Ti<sub>3</sub>Al (#69) by DFT-HSE06 -> calculated band gap 0.0 eV; vs experiment: Ti3Al (P63/mmc): band gap 0 eV (metallic, no gap)
Sb<sub>2</sub>S<sub>2</sub>Se (#166), under 1.5 GPa pressure by rVV10 -> calculated band gap 0.2 eV; vs experiment: Sb2S2Se (alloy, Pnma): band gap 1.42 eV (film, optical transmission)
InAl<sub>2</sub>Sn (#225) by DFT-HSE06 -> calculated band gap 0.0 eV
Lu<sub>2</sub>ZnTiO<sub>6</sub> (#148), using the La<sub>2</sub>ZnTiO<sub>6</sub> cell parameters by DFT-HSE06 -> calculated band gap 4.8 eV
cubic CsPbF<sub>3</sub> (#221) by PBEsol+SOC -> calculated band gap 1.7 eV
NaLaRuH<sub>6</sub> (#216) by DFT-HSE06 -> calculated band gap 3.7 eV
Nb<sub>6</sub>Pt<sub>3</sub>CuNi<sub>2</sub> (#12), under 5 GPa pressure by r²SCAN+SOC -> calculated band gap 0.0 eV
BeGePAs (I212121) by DFT (LDA) -> calculated band gap 0.5 eV
VRh (#51) by DFT-r2SCAN -> calculated band gap 0.0 eV
Ga4Al2As3P3 (P3m1) by HISS -> calculated band gap 2.2 eV
AlAs (P42/mnm), -3.6% uniaxial strain along [110] by PBEsol+D3(BJ) -> calculated band gap 1.1 eV; vs experiment: unstrained AlAs (F-43m): band gap 2.17 eV (298 K)
Ba4SeS2Te (Pmmm), +1.5% uniaxial strain along [001] by N12 -> calculated band gap 1.8 eV
RbRhF6 (R-3m) by DFT-HSE06 -> calculated band gap 2.0 eV
MnTiNbAu (P4mm) by r²SCAN+SOC -> calculated band gap 0.0 eV
NiCuAl<sub>2</sub> (#119) by DFT-PBEsol -> calculated band gap 0.0 eV
Au<sub>2</sub>HgSiSe<sub>4</sub> (#121) by DFT-r2SCAN -> calculated band gap 0.0 eV
K<sub>3</sub>Ag<sub>3</sub>As<sub>2</sub> (#166) by DD-r²SCANH+SOC -> calculated band gap 2.0 eV
BaSrCa<sub>2</sub>Au<sub>4</sub>Ag<sub>4</sub> (#12) by DFT-PBEsol -> calculated band gap 0.0 eV
CaLaAg<sub>2</sub>As<sub>2</sub> (#164), using the CaLaPd<sub>2</sub>As<sub>2</sub> cell parameters by DFT-PBEsol -> calculated band gap 0.0 eV
Cd<sub>5</sub>ZnTe<sub>6</sub> (#156) by B3LYP+SOC -> calculated band gap 1.5 eV
GeO<sub>2</sub> (#33) by DFT-HSE06 -> calculated band gap 5.7 eV; vs experiment: GeO2 (amorphous): optical gap 5.6 eV (absorption edge, fused glass)
NaLiMgTe<sub>2</sub> (#156) by ωB97X -> calculated band gap 7.1 eV
WPtS3Te (P3m1), on the lattice of VPtS3Te by DFT-HSE06 -> calculated band gap 0.0 eV
Rh<sub>2</sub>AlSi<sub>2</sub> (#164) by DFT-HSE06 -> calculated band gap 0.0 eV
IrAsTe (#29) by DFT-HSE06 -> calculated band gap 1.4 eV
CsScGeBr6 (P312), at 2 GPa by DFT-HSE06 -> calculated band gap 3.4 eV
cubic NiO by DFT-HSE06 (remark: not the ground state) -> calculated band gap 3.0 eV; vs experiment: band gap 3.55 eV (dip-coated, fired at 400 C)
KNaLiVS4 (I-4), on the lattice of KNaLiVSe4 by DFT-PBEsol -> calculated band gap 1.3 eV
Cs<sub>2</sub>NaTaTe<sub>3</sub>Se (#8) by PBEsol+SOC -> calculated band gap 1.3 eV
Zr3PtSe8 (P-3m1) by r²SCAN+D3(BJ) -> calculated band gap 0.3 eV
half-Heusler NbFeSb by GLLB-SC -> calculated band gap 1.3 eV; vs experiment: band gap 0.41 eV (room-temperature FTIR reflectance)
Ta<sub>3</sub>Ge<sub>2</sub>Sn (#156) by DFT-PBEsol -> calculated band gap 0.0 eV